| formula | space group | case | functional | remark | result | observed |
|---|---|---|---|---|---|---|
| TeP2O6F2 | P-3 | - | N12-SX | - | calculated band gap 5.37 eV | - |
| GaP | P42/mnm | (001) surface, film 7.7 angstroms in thickness | hybrid DFT (HSE06) | - | calculated band gap 2.23 eV | bulk GaP (phase not stated): band gap = 2.3 eV (indirect, approximate) |
| C-type Y2O3 | - | O-site As (As_O), 1 in every 24 substituted | RS-DDH | - | calculated widest gap near the Fermi level 2.599 eV; calculated gap between filled and empty levels 2.599 eV; net spin moment of the cell 1 μB; largest spin moment on one atom 0.304 μB | undoped Y2O3 (cubic, Ia-3): band gap = 5.6 eV |
| Ti2PdSi2 | P4/mbm | neutral Ti monovacancy (V_Ti), 30 atoms per supercell, pure elements as reference | hybrid DFT (HSE06) | doubtful: it includes the strain energy of another functional's geometry | defect formation energy 2.85 eV | - |
| Ca6Mg2N | Fm-3m | - | hybrid DFT (HSE06) | - | density of states within about 0.4 eV of the Fermi level 0.635 states/eV per atom | - |
| CaNbRh2 | P4/mmm | (110) surface, 4.4 Å film | rVV10 | - | calculated band gap 0.00 eV | - |
| InGaAs2 | I-42d | (110) surface, 12.5 Å film | PET-OMAD-S (machine-learned potential) | - | surface energy 0.57 J/m² | - |
| Cs3RbSc4S8 | R3m | - | hybrid DFT (HSE06) | - | calculated band gap 2.77 eV | - |
| Hf6RuAl2 | P-62m | neutral antisite Ru on the Hf sublattice (Ru_Hf) (13-fold site), 27 atoms per supercell, pure elements as reference | PET-MAD-S 1.6 (machine-learned potential) | - | defect formation energy 0.41 eV | - |
| RbCuO2 | C2/c | - | N12 | doubtful: it includes the strain energy of another functional's geometry | energy of formation -0.88 eV per atom | - |
| PdCuSn | I4/mmm | - | DFT (r2SCAN) | - | energy of formation -0.24 eV per atom | - |
| HfZrTiPtAu2Al3 | Pm | - | PET-OMAD-S (machine-learned potential) | - | transverse speed of sound in a polycrystal 2.348 km/s; elastic Debye temperature 302.8 K | - |
| β-LiAlH4 | - | (001) surface, film 7.8 angstroms in thickness | hybrid DFT (HSE06) | - | calculated smallest direct gap 5.488 eV | - |
| TaNi9Zn2 | P4/mmm | Zn-site Mg (Mg_Zn), 1 in every 8 substituted | DFT-PBEsol | - | substitution energy 0.29 eV | - |
| InAl3As4 | P3m1 | neutral Al vacancy (site 3 of 3), 32-atom cell, from the pure elements | PBEsol+D3 | doubtful: it includes the strain energy of another functional's geometry | defect formation energy 3.90 eV | - |
| Ca3Pt4Ga2 | C2/m | - | DFT-PBEsol | - | volume 20.6 Å³ per atom | - |
| In7N2PAs4 | Imm2 | neutral In vacancy (site 5 of 7), 28-atom cell, from the pure elements | DFT-PBEsol | - | defect formation energy 3.22 eV | - |
| wurtzite SiC | - | - | DFT-PBEsol | - | onset of strong absorption (10 per μm) 4.690 eV; reflectance at 589 nm 22.77 %; refractive index at 589 nm 2.826; extinction coefficient at 589 nm 0.000; refractive index at 193 nm 3.942; extinction coefficient at 193 nm 2.393 | refractive index = 2.6686 (2H, at 500 nm) |
| MnP-type VS | - | - | PET-OMat-S (machine-learned potential) | - | energy of formation -0.90 eV per atom | VS (B8, P63/mmc): formation enthalpy = -188 kJ/mol (298 K) |
| 211 MAX phase Nb2AlC | - | Al-site Ag (Ag_Al), 25% Ag-doped | r2SCAN+SOC | - | density of states within about 0.4 eV of the Fermi level 0.396 states/eV per atom | - |
| MgTi2C | P63/mmc | - | DFT (r2SCAN) | - | density of states within about 0.4 eV of the Fermi level 0.697 states/eV per atom | - |
| Sn5S6Se4 | P3m1 | - | N12-SX | - | calculated widest gap near the Fermi level 1.356 eV; calculated gap between filled and empty levels 1.356 eV | SnS1.2Se0.8 (alloy, P-3m1): band gap = 1.71 eV (300 K, piezoreflectance) |
| L21 YPd2Sn | - | (110) surface, film 4.7 angstroms in thickness | DFT (r2SCAN) | - | mean distance to the nearest neighbour 2.758 Å; distance between the film's outermost nuclei 2.649 Å; shortest distance between two atoms 2.756 Å | - |
| PtSbAs | P213 | (001) surface, 12.4 Å film | hybrid DFT (HSE06) | - | calculated smallest direct gap 0.311 eV | - |